Calculated properties

2H-WS2 (space group P63/mmc), Co substituting for W, 1 in 8 by r²SCAN+D3(BJ) → highest spin magnetic moment among all atomic sites 1.974 μ_B
GdNbO₄ (gadolinium niobate) (space group I4₁/amd, tetragonal) by BEEF-vdW → highest spin magnetic moment among all atomic sites 6.761 μ_B
Sr2UCu2S5 (space group C2/m) by PBEsol → highest spin magnetic moment among all atomic sites 1.948 μ_B
Mg₅VO₆ (space group C2/m, monoclinic) by PBEsol → highest spin magnetic moment among all atomic sites 2.287 μ_B
Ti₂Pt₂Se₅Te₃ (space group P3m1, trigonal) by HSE06+D3(BJ) (remark: doubtful: the run may have ended in a false, metastable or unconverged electronic or spin state) → highest spin magnetic moment among all atomic sites 0.178 μ_B
MnCoPd₆ (space group P4/mmm, tetragonal), neutral Co vacancy, 32-atom cell by HSE06 → highest spin magnetic moment among all atomic sites 4.435 μ_B
Cs₂NaMnH₆ (space group P-3m1, trigonal) by optB86b-vdW → highest spin magnetic moment among all atomic sites 2.050 μ_B
KCrOsO6 (space group P312), (11-20) surface, 10.2 Å film by PBEsol (remark: not the ground state) → highest spin magnetic moment among all atomic sites 1.586 μ_B
NaNiO₂ (sodium nickelate) (space group Pmmn, orthorhombic), (100) slab, 4.2 Å film by HSE06 → highest spin magnetic moment among all atomic sites 1.627 μ_B
Mg₂MnGaN₄ (space group Pmn2₁, orthorhombic), (010) slab, 11.4 Å film by WC → highest spin magnetic moment among all atomic sites 1.676 μ_B
Rb₂K₂BeAs₂, (11-20) slab, about 8 Å thick (on the ordered crystal's own axes), with Fe for the outermost Be by HISS → highest spin magnetic moment among all atomic sites 3.468 μ_B
theta-aluminium oxide, Re substituting for Al (4-fold site), 12.5% Re by PBEsol (remark: doubtful: two programs disagree under PBEsol) → highest spin magnetic moment among all atomic sites 1.069 μ_B
CsCr₅S₈ (space group C2/m, monoclinic) by PBEsol (remark: not the ground state) → highest spin magnetic moment among all atomic sites 2.768 μ_B
SrCrMn2F8 (space group Cmmm), (100) surface, 3.5 Å film by r²SCAN+rVV10 (remark: not the ground state) → highest spin magnetic moment among all atomic sites 4.322 μ_B
chalcopyrite cadmium tin arsenide (space group I-42d, tetragonal), Ag substituting for Cd, 1 in 8 by B1WC → highest spin magnetic moment among all atomic sites 0.055 μ_B
Mn₂GeSe₄ (space group I-42m, tetragonal), (101) slab, 5.1 Å film by MGGAC (remark: not the ground state) → highest spin magnetic moment among all atomic sites 4.479 μ_B
NiVO₄ (space group C2/c, monoclinic), (110) slab, 9.0 Å film by BLYP → highest spin magnetic moment among all atomic sites 1.563 μ_B
Ba₅Cr₅O₁₄ (space group P-3m1, trigonal) by r²SCAN+rVV10 (remark: not the ground state) → highest spin magnetic moment among all atomic sites 2.376 μ_B [experiment: ordered moment 1.4 μB (5-layer polytype, for Cr, 5 K, neutron powder diffraction)]
α-tellurium dioxide (space group P4₁2₁2, tetragonal), Cr substituting for Te, 1 in 8 by HSE06 (remark: doubtful: two programs disagree under PBEsol) → highest spin magnetic moment among all atomic sites 1.598 μ_B
Ta₃V₂S₈ (space group C2/m, monoclinic) by HSE06 → highest spin magnetic moment among all atomic sites 2.199 μ_B
Rb5SrK2Zn4Ge4 (space group Cm), far pair by r²SCAN+rVV10 → highest spin magnetic moment among all atomic sites 0.000 μ_B, E_int of the pair (< 0 for attraction) -0.098 eV
BaMnP2Se8 (space group P-3) by HSE12s → highest spin magnetic moment among all atomic sites 4.104 μ_B
Cs₂Rb₂RhO₄ (space group Cm, monoclinic) by TASK → highest spin magnetic moment among all atomic sites 1.654 μ_B
Co3Pd (space group P4/mmm) by HSE06 → highest spin magnetic moment among all atomic sites 2.139 μ_B
NpOI (space group P4/nmm, tetragonal), two-dimensional (2D) nanosheet, 3 layers by rVV10 → highest spin magnetic moment among all atomic sites 3.316 μ_B
MnAg3S4 (space group I-42m), (100) surface, 5.6 Å film by HSE12s → highest spin magnetic moment among all atomic sites 3.499 μ_B
ZnNiGaO₄ (space group Imma, orthorhombic) by HSE06 → highest spin magnetic moment among all atomic sites 0.881 μ_B
Co2TeO3Cl2, sheet by PBEsol → highest spin magnetic moment among all atomic sites 2.417 μ_B
BaCuCoF₆ (space group C2, monoclinic), (100) slab, 5.6 Å film by PBEsol → highest spin magnetic moment among all atomic sites 2.634 μ_B
RbKNaCuF₆ (space group F-43m, cubic) by DD-RSH-CAM → highest spin magnetic moment among all atomic sites 1.512 μ_B
Y₂MnAsO₈ (space group I-4m2, tetragonal), (100) slab, 3.5 Å film by optPBE-vdW → highest spin magnetic moment among all atomic sites 1.555 μ_B
ZrVTe4 (space group P2/m), sheet, 2 layers by HSE06+D3(BJ) → highest spin magnetic moment among all atomic sites 1.936 μ_B